At the DFT-LDA level, hexagonal Mg2PdAl (#194) (remark: doubtful: it includes the strain energy of another functional's geometry) shows a formation energy of -0.50 eV per atom.
At the B1WC level, KBiO2 (C2/c) (+1% biaxial strain in the (010) plane) shows a calculated smallest direct gap of 2.770 eV.
According to rVV10, monoclinic TiZrSnS6 (#8) (+0.8% equibiaxial strain in (001)) has an energy relative to the unstrained cell of 0.758 meV/atom and a mean in-plane stress, positive in tension of 0.665 GPa.
According to r2SCAN+D3(BJ), trigonal HfSeTe (#156) (+3.6% [11-20] uniaxial strain) has a density of states within about 0.2 eV of the Fermi level of 0.157 states/eV per atom, an energy relative to the unstrained cell of 9.829 meV/atom and a uniaxial stress, positive in tension of 3.163 GPa.
According to PBEsol+SOC, ScZrCoZn (P4mm) has a net magnetic moment of 0.14 μB per atom.
At the HSE06 hybrid DFT level, RbBa2TaO5 (Immm) (-0.8% biaxial strain in the (010) plane) shows a calculated smallest direct gap of 4.900 eV.
At the SevenNet-l3i5 (machine-learned potential) level, cubic MnAl (#221) (remark: without LO-TO splitting) shows a highest zone-center phonon frequency of 305 cm⁻¹.
At the PBE0 level, monoclinic KNaAg2C4N4 (#10) (at 8 gigapascals) shows a calculated smallest direct gap of 4.367 eV.
At the SCAN+rVV10 level, rhombohedral FrFeF6 (#148) (remark: doubtful) shows a mean electron effective mass of 5.78 electron masses.
According to r2SCAN meta-GGA, FePd (I41/amd) has a net magnetic moment of 1.76 μB per atom. Experimentally, Fe0.5Pd0.5 (alloy, Fm-3m) has a saturation moment per atom of 1.604 μB.
At the r2SCAN+D3(BJ) level, monoclinic Al3Se2S2 (#12) shows a formation energy of -0.96 eV per atom.
According to M05, Cd2Zn3Te5 (I-4m2) has a calculated smallest direct gap of 2.572 eV. Measurements on Cd0.4Zn0.6Te (alloy, zincblende, F-43m) find an optical gap of 1.7 eV (film, direct, thermally evaporated, annealed at 400 C in Ar, UV-VIS-NIR spectroscopy).